DFT results

1. trigonal Cd2HgS4Zn [P3m1], (0001) plane strained biaxially by +0.8%: PET-OMAD-S (machine-learned potential) volume 24 Å³ per atom
2. C15 Zn2Zr, at 2.5 gigapascals: DFT-LDA volume 15 Å³ per atom [measured: Zn2Zr (Fd-3m) at ambient pressure: volume = 16.86 Å³/atom (diffraction)]
3. trigonal selenium [P3121]: DFT (PBE) (remark: doubtful) volume 30 Å³ per atom [measured: volume = 26.10 Å³/atom (diffraction)]
4. cubic KS3Ta [Pm-3m]: revTPSS volume 23 Å³ per atom
5. YF3 [Pm-3m], started as R32: PET-OMat-S (machine-learned potential) volume 21 Å³ per atom [measured: YF3 (Pnma): volume = 11.95 Å³/atom (diffraction)]
6. tetragonal CaI2O2Zr [P4mm], at 0.5 gigapascals: PBE+D3(BJ) volume 22 Å³ per atom
7. monoclinic SiO2 (silica) [C2], (001) plane strained biaxially by +2%: non-SCC DFTB (tight binding) volume 17 Å³ per atom [measured: unstrained SiO2 (P3221): volume = 12.58 Å³/atom (298 K, diffraction)]
8. hexagonal zinc selenide, under uniaxial strain of +1% in the [0001] direction: PET-OMAD-S (machine-learned potential) volume 22 Å³ per atom [measured: unstrained ZnSe (P63mc): volume = 22.39 Å³/atom (diffraction)]